spinel MgRh2O4 [No. 227], uniaxially strained by -3% along [001], zero transverse strain
functional: HSE06@PBE
remark: doubtful: the step to a band edge, which was taken from another method's bands, may not hold here
computed band gap: 2.91 eV

H3AlO3 [P212121]
functional: MACE-MPA-0 (machine-learned potential)
cell volume per atom: 6.9 Å³ per atom
experiment: H3AlO3 (P21/c): volume = 7.64 Å³/atom (diffraction)

Sc5InN6 [P-3m1]
functional: r²SCAN
elastic stiffness constant C13: 95.48 GPa
elastic stiffness constant C33: 427.1 GPa
elastic stiffness constant C44: 130.3 GPa
Voigt-Reuss-Hill Poisson ratio ν_VRH: 0.214
polycrystalline longitudinal elastic wave velocity vl: 8.958 km s⁻¹
isotropic aggregate VS: 5.405 km s⁻¹

In6GaAlN8 [No. 156]
functional: MACE-MPA-0 (machine-learned potential)
cell volume per atom: 14.7 Å³ per atom

Ga4Al2N5P [No. 156]
functional: r²SCAN
D(E) averaged from about 0.4 eV below to about 0.4 eV above EF: 0.037 states/eV per atom

ordered InP0.5As0.5 [No. 115], uniaxially strained by +4.5% along [001], zero transverse strain
functional: LDA
remark: without LO-TO splitting
ω_max(Γ): 286 cm-1

Ag3In3PbSb [No. 6]
functional: r²SCAN
cell volume per atom: 24.6 Å³ per atom

ordered Al2S1.5Se1.5 [No. 10], [100] axis strained uniaxially by -1.5%
functional: PBE+D3(BJ)
computed direct gap Eg,dir: 0.555 eV

AlSb [Pmmn]
functional: GGA-PBE
D(E) averaged from about 0.4 eV below to about 0.4 eV above EF: 0.479 states/eV per atom

CSi5 [P3m1]
functional: GGA-PBE
formation energy: 0.27 eV/atom

MnPtGe [No. 194], spin-polarized, FM
functional: r²SCAN
net magnetic moment μ: 1.35 μ_B/atom
experiment: MnPtGe (P-62c): saturation moment per atom = 1.1 μB (powder, 1.8 K, SQUID magnetometry)

rutile GeO2 [P42/mnm]
functional: GGA-PBEsol
computed direct gap Eg,dir: 1.576 eV
experiment: optical gap = 5.35 eV (rutile, direct-allowed transition)

Hf3ZrC2N2 [I4/mmm], -2.25% biaxial strain in the (001) plane
functional: r²SCAN
D(E) averaged from about 0.2 eV below to about 0.2 eV above EF: 0.203 states/eV per atom
average in-plane stress (tensile positive): -16.39 GPa

HfZr2CN2 [No. 156]
functional: GGA-PBE
DOS at EF: 0.314 states/eV per atom

niobium oxide trichloride [No. 113], [100] axis strained uniaxially by +2.4%
functional: rev-vdW-DF2
cell volume per atom: 23.1 Å³ per atom
experiment: unstrained NbOCl3 (P-421m): volume = 23.43 Å³/atom (diffraction)

HfPt2CoSi4 [No. 6], at the lattice parameters of TiPt2CoSi4
functional: LAK
D(E) averaged from about 0.2 eV below to about 0.2 eV above EF: 0.267 states/eV per atom